Computed values

| crystal | symmetry | system | functional | remark | result | observed |
|---|---|---|---|---|---|---|
| Ru | Fm-3m | at 4 GPa | DFT-r2SCAN | - | density of states within about 0.2 eV of the Fermi energy 1.035 states/eV per atom; ΔH relative to the hexagonal close-packed structure 130.8 meV atom⁻¹ | - |
| HfZrPt6B | P4mm | - | DFT (LDA) | - | density of states within about 0.2 eV of the Fermi energy 0.304 states/eV per atom | - |
| W2CoPt | Pmm2 | at 8 GPa | revTPSS | - | density of states within about 0.2 eV of the Fermi energy 0.538 states/eV per atom; ⟨v_F⟩ 4.704 10⁵ m/s | - |
| CoAgAl | I4mm | +1.6% uniaxial strain along [001] | RPBE | doubtful | density of states within about 0.2 eV of the Fermi energy 0.498 states/eV per atom | - |
| Sc2Pd3Al3 | P-4m2 | +0.75% biaxial strain in the (001) plane | DFT-r2SCAN | - | density of states within about 0.2 eV of the Fermi energy 0.707 states/eV per atom; energy difference ΔE with respect to the unstrained lattice 1.007 meV atom⁻¹; average of the two in-plane principal stresses (tension taken as positive) 1.098 GPa | - |
| La2RuCuSb4 | P-4m2 | -1% biaxial strain in the (100) plane | DFT-PBE | - | density of states within about 0.2 eV of the Fermi energy 0.724 states/eV per atom; electron spin polarization in an energy window around E_F 1.53 %; maximum site-projected spin moment 0.215 Bohr magnetons; energy difference ΔE with respect to the unstrained lattice 1.575 meV atom⁻¹; average of the two in-plane principal stresses (tension taken as positive) -0.971 GPa | - |
| ZrPtSe2Te2 | P2/m | - | DFT-PBEsol | - | density of states within about 0.2 eV of the Fermi energy 0.327 states/eV per atom | - |
| WC-type NbN | - | -4.5% biaxial strain in the (0001) plane | DFT-PBEsol | - | density of states within about 0.2 eV of the Fermi energy 0.095 states/eV per atom; energy difference ΔE with respect to the unstrained lattice 115.7 meV atom⁻¹; average of the two in-plane principal stresses (tension taken as positive) -41.20 GPa | - |
| WCo2Si | Fm-3m | - | WC | - | density of states within about 0.2 eV of the Fermi energy 1.400 states/eV per atom; ⟨v_F⟩ 2.009 10⁵ m/s; electron spin polarization in an energy window around E_F -49.16 %; maximum site-projected spin moment 0.422 Bohr magnetons | - |
| AuC6 | P6/mmm | at 9 GPa | GFN1-xTB (tight binding) | doubtful: it relaxed to a cell whose proportions differ from the given one's by over 8% | density of states within about 0.2 eV of the Fermi energy 0.291 states/eV per atom | - |
| LiCaTl2 | F-43m | - | TPSS | - | density of states within about 0.2 eV of the Fermi energy 0.567 states/eV per atom; ⟨v_F⟩ 6.081 10⁵ m/s | - |
| CaAgZn | C2/m | +0.75% biaxial strain in the (001) plane | WC | - | density of states within about 0.2 eV of the Fermi energy 0.551 states/eV per atom; energy difference ΔE with respect to the unstrained lattice 0.938 meV atom⁻¹; average of the two in-plane principal stresses (tension taken as positive) 0.897 GPa | - |
| LaFe2P2 | I4/mmm | - | PW91 | - | density of states within about 0.2 eV of the Fermi energy 0.698 states/eV per atom | - |
| Sn5C4Ge | R3m | +1.5% biaxial strain in the (0001) plane, other dimensions held | rev-vdW-DF2 | - | density of states within about 0.2 eV of the Fermi energy 0.197 states/eV per atom; energy difference ΔE with respect to the unstrained lattice 3.933 meV atom⁻¹; average of the two in-plane principal stresses (tension taken as positive) 2.392 GPa | - |
| ZrSnTe4 | - | two-dimensional crystal, +1.6% biaxial strain in its plane | r²SCAN+D3(BJ) | doubtful | density of states within about 0.2 eV of the Fermi energy 0.259 states/eV per atom | - |
| TiTaAl6 | Cmmm | - | SCAN | - | density of states within about 0.2 eV of the Fermi energy 0.282 states/eV per atom | - |
| NiSi | Pmmn | +2.4% biaxial strain in the (010) plane | DFT-PBEsol | - | density of states within about 0.2 eV of the Fermi energy 0.291 states/eV per atom; ⟨v_F⟩ 5.828 10⁵ m/s; energy difference ΔE with respect to the unstrained lattice 8.178 meV atom⁻¹; average of the two in-plane principal stresses (tension taken as positive) 4.643 GPa | - |
| AgInBi | Imm2 | +2% uniaxial strain along [010] | PBE+D3(BJ) | - | density of states within about 0.2 eV of the Fermi energy 0.425 states/eV per atom; ⟨v_F⟩ 9.334 10⁵ m/s; uniaxial stress (tension positive) 0.548 GPa | - |
| ZrTi2N2O | I4mm | +0.5% biaxial strain in the (100) plane | DFT-PBE | - | density of states within about 0.2 eV of the Fermi energy 0.527 states/eV per atom | - |
| Zn | Fmmm | - | optB88-vdW | - | density of states within about 0.2 eV of the Fermi energy 0.255 states/eV per atom; G_VRH 15.50 GPa; E_VRH 42.61 GPa; Poisson's ratio (Voigt–Reuss–Hill average) 0.375; aggregate compressional wave velocity V_P 3.383 km/s; polycrystalline shear wave velocity 1.514 km/s | Zn (P63/mmc): shear modulus 43 GPa (low reliability), longitudinal speed of sound 4187 m/s, or 4.187 km/s (293 K), transverse speed of sound 2.44 km/s (298 K); Zn (hexagonal, P63/mmc): Young's modulus 100 GPa (293 K); Zn (phase not stated): Poisson's ratio 0.25 (polycrystal, rolled or cast building zinc) |
| Cr2Te3 | R-3 | - | DFT-r2SCAN | - | density of states within about 0.2 eV of the Fermi energy 0.236 states/eV per atom; electron spin polarization in an energy window around E_F 74.42 %; maximum site-projected spin moment 3.455 Bohr magnetons | Cr2Te3 (P-31c): ordered moment 2.78 μB (for Cr, the largest of three Cr sites, by neutron scattering, on a single crystal) |
| BiSc2InN4 | P4/mmm | - | DFT-PBE | - | density of states within about 0.2 eV of the Fermi energy 0.124 states/eV per atom; G_VRH 94.64 GPa; E_VRH 235.9 GPa; elastic modulus C11 286.6 GPa; elastic modulus C12 92.08 GPa; elastic modulus C13 92.86 GPa | - |
| Pd3AgCu2Sn2 | Pm | -0.8% biaxial strain in the (001) plane | WC | - | density of states within about 0.2 eV of the Fermi energy 0.357 states/eV per atom; energy difference ΔE with respect to the unstrained lattice 0.995 meV atom⁻¹; average of the two in-plane principal stresses (tension taken as positive) -1.246 GPa | - |
| Li2MnCoP2 | P-4m2 | +1% biaxial strain in the (001) plane, other dimensions held | r²SCAN+rVV10 | - | density of states within about 0.2 eV of the Fermi energy 0.475 states/eV per atom; energy difference ΔE with respect to the unstrained lattice 1.958 meV atom⁻¹; average of the two in-plane principal stresses (tension taken as positive) 2.307 GPa | - |
| PtCuAl4 | P4/mmm | - | DFT-PBEsol | doubtful: the k-mesh, or the interpolation on it, may be too coarse | density of states within about 0.2 eV of the Fermi energy 0.363 states/eV per atom | - |
| Fe4Co3Ni | Cmmm | +1.5% uniaxial strain along [010], other dimensions held | DFT-PBEsol | - | density of states within about 0.2 eV of the Fermi energy 1.009 states/eV per atom; electron spin polarization in an energy window around E_F -69.73 %; maximum site-projected spin moment 2.833 Bohr magnetons | - |
| SrNiOS | Pmmm | - | BLYP | - | density of states within about 0.2 eV of the Fermi energy 0.713 states/eV per atom; ⟨v_F⟩ 2.815 10⁵ m/s | - |
| Pt3Pd5 | Cmm2 | +2% biaxial strain in the (001) plane, other dimensions held | DFT-PBE | - | density of states within about 0.2 eV of the Fermi energy 2.043 states/eV per atom | - |
| RbCuAlN2 | P-4m2 | +1% biaxial strain in the (001) plane | DFT-r2SCAN | - | density of states within about 0.2 eV of the Fermi energy 0.161 states/eV per atom; electron spin polarization in an energy window around E_F 41.12 %; maximum site-projected spin moment 0.448 Bohr magnetons | - |
| Fe3Co3Zn2C2 | P4mm | - | DFT-PBE | - | density of states within about 0.2 eV of the Fermi energy 0.706 states/eV per atom; electron spin polarization in an energy window around E_F -70.33 %; maximum site-projected spin moment 1.369 Bohr magnetons | - |
| RuIrSi4 | R-3m | on the lattice of RuCoSi4 | WC | - | density of states within about 0.2 eV of the Fermi energy 0.366 states/eV per atom | - |
| TiNbRuAl | F-43m | at 10 GPa | rev-vdW-DF2 | - | density of states within about 0.2 eV of the Fermi energy 1.195 states/eV per atom; ⟨v_F⟩ 2.639 10⁵ m/s | - |